Calculated properties

| formula | space group | theory | net magnetization [μB/atom] | experimental value |
|---|---|---|---|---|
| rock-salt CdSe | - | r2SCAN | 0.00 | - |
| Rh₂InPb₂ | P6₃/mmc | r2SCAN | 0.00 | - |
| Na₃Fe₄As₄ | P4mm | r2SCAN | 0.00 | - |
| EuFe₂As₂ | I4/mmm | PBE | 1.37 | EuFe2As2 (Fmmm): saturation moment per atom = 1.4 μB (in a saturating field, along c, 2 K, SQUID magnetometry) |